Within SCAN+rVV10, RbPSe3 (No. 71) is found to have a V/N of 30 Å3/atom. Experimentally, RbPSe3 (P3121) has a volume of 29.22 Å³/atom (100 K, diffraction).
Within PET-OMat-S (machine-learned potential), VRh2Cu (No. 40) is found to have a V/N of 13 Å3/atom.
NbCrMo (Imma) was studied in DFT-LDA, where its V/N equals 15 Å3/atom.
MgAl2Se4 (No. 227) was studied in HSE, where its V/N equals 22 Å3/atom.
Within GGA-PBEsol, Ba2MnTeO6 (No. 225) (remark: not the ground state) is found to have a V/N of 14 Å3/atom. In experiments on it, the volume is 13.84 Å³/atom (100 K, diffraction).
Sc3RuCu2 (P4/mmm) was studied in WC, where its V/N equals 16 Å3/atom.
Ga3P2As (No. 119) (-1% biaxial strain in the (001) plane) was studied in r²SCAN, where its V/N equals 21 Å3/atom.
Within r²SCAN, BeZn3Se4 (No. 6) (+0.8% biaxial strain in the (010) plane) is found to have a V/N of 22 Å3/atom.